| Formula | Space group | Case | Functional | Remark | Result | measured |
|---|---|---|---|---|---|---|
| Ag-Au-In compound AgAu<sub>5</sub>In<sub>2</sub> | I4/mmm | - | LDA | doubtful: it includes the strain energy of another functional's geometry | formation energy -0.10 eV per atom | - |
| V<sub>4</sub>SnB<sub>2</sub>Se | P-6m2 | lattice parameters set to V<sub>4</sub>SnC<sub>2</sub>Se values | r2SCAN | - | density of states within about 0.2 eV of the Fermi level 0.549 states/eV per atom | - |
| cadmium tin sulfide CdSnS<sub>2</sub> | P4/mmm | - | rVV10 | - | formation energy -0.60 eV per atom | - |
| AgCu<sub>2</sub>SbTe<sub>4</sub> | I-42m | -1.5% equibiaxial strain in (110) | r2SCAN | - | density of states within about 0.2 eV of the Fermi level 0.154 states/eV per atom; energy relative to the unstrained cell 3.565 meV/atom; mean in-plane stress, positive in tension -1.299 GPa | - |
| hcp titanium | - | -1.2% equibiaxial strain in (10-10) | PET-MAD-S 1.6 (machine-learned potential) | - | volume 17.3 Å³ per atom | unstrained Ti (P63/mmc): volume = 17.66 Å³/atom (diffraction) |
| Ba-Pt-Cu compound Ba<sub>2</sub>PtCu | Amm2 | - | MACE-MPA-0 (machine-learned potential) | without LO-TO splitting | highest zone-center phonon 127 cm⁻¹ | - |
| MnP-type tungsten phosphide | - | -2% equibiaxial strain in (010) | PBEsol | without LO-TO splitting | highest zone-center phonon 448 cm⁻¹ | - |
| MnRh2Al3 | P4/mmm | +2% biaxial strain in the (110) plane | PBEsol | - | lowest optical phonon at the zone centre (negative if imaginary) 110.5 cm⁻¹ | - |
| Al<sub>2</sub>NP | P3m1 | under 7.5 GPa pressure | r2SCAN | without LO-TO splitting | highest zone-center phonon 703 cm⁻¹ | - |
| Sc5AlN6 | P-3m1 | - | PET-OMAD-S (machine-learned potential) | - | volume 10.7 Å³ per atom | - |
| GePb<sub>3</sub>C<sub>3</sub>Sn | Amm2 | - | SCAN | - | computed band gap 0.00 eV | - |
| Zr-Ag compound ZrAg<sub>5</sub> | P4/mmm | - | r2SCAN | - | lattice constant a 2.964 Å; lattice constant c 12.34 Å; density 9.655 g/cm³; mean distance to the nearest neighbour 2.899 Å | - |